First-principles data

## L12 PdFe3
DFT (LDA) results
volume per atom: 11.9 A^3/atom
experiment: volume 13.91 Å³/atom (diffraction)

## ramsdellite MnO2 [Pnma], -1.5% biaxial strain in the (001) plane
SevenNet-l3i5 (machine-learned potential) results
volume per atom: 10.6 A^3/atom
experiment: unstrained MnO2 (Pnma): volume 9.87 Å³/atom (diffraction)

## orthorhombic SnTiSi2O8 [Pmmm], lattice fixed to that of SnGeSi2O8
DFT (PBE) results
nearest-neighbor distance averaged over all atoms: 1.848 Å
average distance from the Ti site to its 6 nearest neighbors: 1.924 Å

## hexagonal K5LiSe3 [P-62m]
PET-OMat-S (machine-learned potential) results
E_f: -1.01 eV atom⁻¹

## tetragonal Hf2ZrTiO8 [P-4m2]
DFT (PBE) results
volume per atom: 11.0 A^3/atom

## CsLaS2 [R-3m]
PET-OMAD-S (machine-learned potential) results
lowest zone-centre optic mode frequency (negative when imaginary): 53.77 cm^-1

## rhombohedral Sb2TeSe [R-3m]
SevenNet-0 (machine-learned potential) results
remark: doubtful: it relaxed to a cell whose proportions differ from the given one's by over 8%
volume per atom: 29.1 A^3/atom

## monoclinic InAl2N3 [Cc]
DFT (LDA) results
calculated electronic band gap: 2.05 eV

## trigonal PbSi3Ge4 [P3m1]
PET-MAD-S 1.6 (machine-learned potential) results
lowest zone-centre optic mode frequency (negative when imaginary): 33.76 cm^-1

## tetragonal Fe2CoNi2 [I4mm]
revTPSS results
N(E) within ~0.2 eV of EF: 0.854 states/eV per atom
near-EF spin polarization: -53.03 %
maximum local spin moment: 2.491 Bohr magnetons

## SrPbRu2O6 [Pmn21]
DFT (r2SCAN) results
N(E) within ~0.4 eV of EF: 0.302 states/eV per atom
near-EF spin polarization: -75.45 %
maximum local spin moment: 1.116 Bohr magnetons

## alpha-quartz-type beryllium fluoride, (0001) in-plane biaxial strain of +1.5%
MACE-MPA-0+D3(BJ) (machine-learned potential) results
ΔE vs. the undeformed cell: 0.980 meV per atom
mean in-plane normal stress in the tension-positive convention: 0.879 GPa